Simulation summary

Sr2Cu2CmRuO9 in P3m1 | HSE | calculated energy band gap: 1.23 eV
PSi in C2/m | HSE | calculated energy band gap: 1.62 eV [expt.: PSi (Cmc21): band gap = 1.71 eV]
C5H9N2O8Y in C2221 | HSE | calculated energy band gap: 6.38 eV
Cl6Cs2NaP in Fm-3m | HSE | calculated energy band gap: 3.45 eV
AgLi2O12P4 in P-1 | HSE | calculated energy band gap: 2.47 eV
BaGeO6Pt in P312 | HSE | calculated energy band gap: 0.95 eV
BiCmBr6 in C2 | HSE | calculated energy band gap: 4.27 eV
Ru3Tc in P63/mmc | r²SCAN | calculated energy band gap: 0.00 eV
FeRuTaTi in F-43m | r²SCAN | calculated energy band gap: 0.00 eV
Ni2O7PV in Cm | HSE | calculated energy band gap: 3.66 eV
Rb4VF6 in R-3c | HSE | calculated energy band gap: 2.75 eV
Sr3As2O in Pbam | HSE | calculated energy band gap: 1.34 eV